Calculated properties

1. Ba₃MgO₄ (P2₁/m, #11): r2SCAN shear modulus of elasticity 30 GPa, E-modulus 80 GPa
2. thortveitite-type indium pyrosilicate: r2SCAN shear modulus of elasticity 69 GPa, E-modulus 182 GPa
3. V3Fe (Pm-3n), no spin: r2SCAN shear modulus of elasticity 97 GPa, E-modulus 255 GPa
4. K₂TaO₃(OH) (Cm, #8): r2SCAN shear modulus of elasticity 41 GPa, E-modulus 102 GPa
5. Zr₂Ta₃Os₂Ir₃ (Immm, #71): PBE shear modulus of elasticity 65 GPa, E-modulus 177 GPa
6. NaTlHg₂F₆ (R3, #146): r²SCAN+rVV10 shear modulus of elasticity 20 GPa, E-modulus 55 GPa
7. BaGe₂As₂ (P4₂mc, #105): r²SCAN+rVV10 shear modulus of elasticity 33 GPa, E-modulus 81 GPa
8. hydrated lime-II: r²SCAN+rVV10 shear modulus of elasticity 37 GPa, E-modulus 92 GPa; vs experimental value: Ca(OH)2 (P-3m1): shear modulus 20.9 GPa (single crystal, Brillouin scattering), Young's modulus 52.2 GPa (single crystal, Brillouin scattering)
9. CsTa(BO₃)₂ (R3̄m, #166): r2SCAN shear modulus of elasticity 41 GPa, E-modulus 102 GPa
10. LiLuS₂ (R3̄m, #166): PBE shear modulus of elasticity 31.5 GPa, E-modulus 78 GPa
11. EuYbGa4 (P-6m2): r2SCAN shear modulus of elasticity 45 GPa, E-modulus 107 GPa
12. Ba₂MoO₅ (Pnma, #62): r²SCAN+rVV10 shear modulus of elasticity 48 GPa, E-modulus 124 GPa